orthorhombic tridymite (SiO2) (space group C2221) by WC -> volume 13.9 Å³ per atom [lab value: volume = 15.08 Å³/atom (diffraction)]